First-principles data

## ReB₂ (rhenium diboride) (R-3m), +0.8% biaxial strain in the (10-10) plane
DFT (PBEsol) results
volume: 9 Å³/atom
measured: unstrained ReB2 (P63/mmc): volume 9.08 Å³/atom (diffraction)

## Cd₅Be₃Se₄Te₄ (R3m)
r2SCAN meta-GGA results
volume: 27 Å³/atom

## CoPd₂Al₃ (P-3m1)
LAK results
volume: 14 Å³/atom

## InSe (indium monoselenide) (C2/m)
HSE06+D3 results
volume: 28 Å³/atom

## L12 TiCo₃
MEAM (force field) results
volume: 12 Å³/atom
measured: volume 11.80 Å³/atom (diffraction)

## Sc₂Au₃In₂ (R-3m)
r2SCAN meta-GGA results
volume: 21 Å³/atom

## Ca₂N₂H (C2/c)
r2SCAN meta-GGA results
volume: 15 Å³/atom

## TmBi2O4Br (P4/mmm), +0.75% biaxial strain in the (001) plane
PBEsol+U results
volume: 17 Å³/atom
measured: unstrained TmBi2O4Br (P4/mmm): volume 16.95 Å³/atom (diffraction)

## LiCa2NTe (P4/mmm)
optB88-vdW results
volume: 20 Å³/atom

## NbCu₂ (Immm)
WC results
volume: 14 Å³/atom

## AlTaO₄ (aluminum tantalate) (F-43m)
DFT (PBEsol) results
volume: 24 Å³/atom
measured: AlTaO4 (C2/m): volume 11.73 Å³/atom (diffraction)

## Cs₂CdGeCl₆ (Fm-3m)
PET-MAD-S 1.6 (machine-learned potential) results
volume: 29 Å³/atom

## RbRhTe2 (P-3m1)
DFT (PBEsol) results
volume: 29 Å³/atom

## InAlBP₃ (Cm)
WC results
volume: 18 Å³/atom

## PtNi₇ (Fm-3m)
DFT (PBEsol) results
volume: 11 Å³/atom

## HfRh₂Zn (Immm)
r2SCAN meta-GGA results
volume: 15 Å³/atom